DFT results

Ti₄MoIr₃ in I4/mmm, no. 139, lattice fixed to that of Hf₄MoIr₃ by DFT-HSE06 → calculated bandgap 0.00 eV
Sn3Pb3S2Te4 in Pm, +0.5% uniaxial strain along [100] by N12 (remark: doubtful: the gap is so narrow that the bands may be crossed or inverted) → calculated bandgap 0.11 eV
C₃H₃IO₂ in Cmce, no. 64, under 1.5 GPa pressure by HSE06+D3(BJ) → calculated bandgap 3.41 eV
Fe₂PtNiN in P4/mmm, no. 123, under 15 GPa pressure by v2-sregTM → calculated bandgap 0.00 eV
HfTi2Pd4Sb4 in Ama2 by DFT-HSE06 → calculated bandgap 0.93 eV
BaSn2Te3 in P-3m1, +2.4% uniaxial strain along [0001] by TASK → calculated bandgap 1.27 eV
AlB₂N₃ in P6₃mc, no. 186 by DFT-PBEsol → calculated bandgap 3.62 eV
La2MoO6 in I-42m, at 3 GPa by r2SCANh → calculated bandgap 4.68 eV; vs experimental value: La2MoO6 (I-42m) at ambient pressure: band gap = 3.65 eV (powder, absorption edge from reflection spectrum)
Ga₄NP₂As in Pmm2, no. 25 by DFT-HSE06 → calculated bandgap 0.95 eV
Sc2VPO8 in Amm2 by DFT-PBEsol → calculated bandgap 3.07 eV; vs experimental value: ScV0.5P0.5O4 (alloy, I41/amd): band gap = 3.46 eV (295 K, diffuse reflectance)
Li₂HgSiS₃Se in Cm, no. 8 by DFT-r2SCAN → calculated bandgap 1.92 eV
Ca₂NiN₂ in C2/m, no. 12 by r2SCAN+rVV10 → calculated bandgap 0.00 eV
Sc6S2OSe6 in Imm2 by DFT-HSE06 → calculated bandgap 3.35 eV
Bi₂CN₂O₂ in P-3m1, no. 164, biaxially strained by +1.2% in the (10-10) plane by DFT-HSE06 → calculated bandgap 2.92 eV
Pb₆CdSnSe₈ in P2/m, no. 10, lattice fixed to that of Pb₆CdSnS₈ by HSEsol → calculated bandgap 0.00 eV
In₄Al₂N₃As₃ in P3m1, no. 156, under 3 GPa pressure by r2SCAN+D4 → calculated bandgap 0.00 eV
V₃Cr₂C₂N₃ in R3m, no. 160 by LDA (VWN) → calculated bandgap 0.00 eV
Ti₃Ag₂ in I4/mmm, no. 139 by PBEsol+DMFT → calculated bandgap 0.00 eV
Sm₄SbSe₃ in I4/mmm, no. 139, (001) in-plane biaxial strain of -3%, no out-of-plane cell relaxation by HISS → calculated bandgap 0.00 eV
Ir₃AgCu₂ in P3m1, no. 156, biaxially strained by +1% in the (10-10) plane by DFT (LDA) → calculated bandgap 0.00 eV
CoAl₂SeO₈ in Cmmm, no. 65 by DFT-HSE06 → calculated bandgap 1.82 eV
Na₂GeSSe₂ in Cmc2₁, no. 36 by DFT-PBEsol → calculated bandgap 1.72 eV
CuSiS₂Se in C2/m, no. 12, (001) in-plane biaxial strain of +3.6%, no out-of-plane cell relaxation by DFT (LDA) → calculated bandgap 0.00 eV
C₁₀H₈FNO₂S in P-1, no. 2 by HISS → calculated bandgap 5.52 eV
Au5Sn in R32, -1.5% biaxial strain in the (0001) plane by DFT-r2SCAN → calculated bandgap 0.00 eV; vs experimental value: unstrained Au5Sn (R32): band gap = 0 eV (a metal, no gap)
MnFe₃Ge₄ in R3, no. 146 by PBEsol+DMFT → calculated bandgap 0.00 eV
AgSb₂PSe₂ in I-4m2, no. 119, lattice fixed to that of AgIn₂PSe₂ by DFT-PBEsol → calculated bandgap 0.00 eV
TiMo₂S₆ in P-31m, no. 162, lattice fixed to that of TiSn₂S₆ by rev-vdW-DF2 → calculated bandgap 0.00 eV
MgLaAlO₄ in Aem2, no. 39 by DFT-HSE06 → calculated bandgap 4.15 eV
MgGa₂Te₄ in P-42m, no. 111 by DFT-HSE06 → calculated bandgap 1.44 eV
MnCo₂Si in Fm-3m, no. 225, lattice fixed to that of MnRh₂Si by PBEsol+SOC → calculated bandgap 0.00 eV; vs experimental value: unstrained MnCo2Si (full-Heusler, Fm-3m): band gap = 0 eV (metallic, no gap)
K₂CdH₄ in I4/mmm, no. 139 by HSE06@PBE → calculated bandgap 2.01 eV